DFT results

According to DFT-PBE, Ru3PtNi3Ge4 [P3m1] has a density of states within about 0.4 eV of the Fermi level of 0.715 states/eV per atom. At the PBE+U level, HgCoF4 [Pbcn] shows a largest spin moment on one atom of 2.790 μB. According to SevenNet-l3i5 (machine-learned potential), Nb3ZrO8 [Cmmm] (remark: without LO-TO splitting) has a highest zone-center phonon frequency of 558 cm-1. At the DFT-PBE level, wurtzite CdTe [P63mc] shows a lowest optical phonon at the zone centre (negative if imaginary) of 28.12 cm⁻¹. According to DFT (LDA), cubic perovskite LaAlO3 (+2.25% biaxial strain in the (001) plane) has a volume of 10.8 Å³/atom. In the lab, unstrained LaAlO3 (Pm-3m) shows a volume of 11.11 Å³/atom (diffraction). According to DFT-PBEsol, cubic KZnF3 (-2% uniaxial strain along [001]) has a static dielectric constant of 9.5. Experiment gives unstrained KZnF3 (Pm-3m) a static permittivity of 8.85. According to GFN1-xTB (tight binding), InGa5As6 [P3m1] (-3% uniaxial strain along [0001]) has an energy relative to the unstrained cell of 7.358 meV/atom and a uniaxial stress, positive in tension of -3.161 GPa. According to DFT-PBEsol, perovskite KMgF3 [Pm-3m] has a density of 3.160 g/cm³, a mean distance to the nearest neighbour of 2.157 Å, a lattice constant a of 3.985 Å and a mean distance from the K site to its 12 nearest neighbours of 2.818 Å. Measurements on it find a density of 3.188 g/cm³ (cubic perovskite, 293 K, X-ray density) and a = 3.989 Å (cubic perovskite). At the HSE06@PBE level, Ba2ZrGeO6 [I4/mmm] (on the lattice of Ba2ZrPbO6) shows a calculated band gap of 4.09 eV. According to DFT (r2SCAN), LiRhIn2 [Fm-3m] has a density of states within about 0.2 eV of the Fermi level of 0.351 states/eV per atom and a mean Fermi velocity of 9.515 10⁵ m/s. According to r²SCAN+rVV10, hexagonal Pd2Ge [P-62m] (+4.5% biaxial strain in the (10-10) plane) has a density of states within about 0.2 eV of the Fermi level of 0.234 states/eV per atom. According to MACE-MPA-0 (machine-learned potential), Na4Br3Cl [Pm-3m] (+2% biaxial strain in the (001) plane) has a volume of 27.5 Å³/atom. At the DFT (r2SCAN) level, SnSi7 [P-4m2] shows a density of 3.016 g/cm³, a mean distance to the nearest neighbour of 2.394 Å, a lattice constant a of 3.936 Å, a lattice constant c of 11.21 Å and a mean distance from the Sn site to its 4 nearest neighbours of 2.543 Å. At the DFT-PBE level, Ta3Nb2VN6 [P3] (-1.2% biaxial strain in the (0001) plane) shows a volume of 11.0 Å³/atom. According to rSCAN, GeZrO4 [R-3m] (on the lattice of HfZrO4) has a mean electron effective mass of 0.58 m_e. According to DFT-PBE, W6CdSnSe6 [P-6] has a formation energy of -0.13 eV/atom.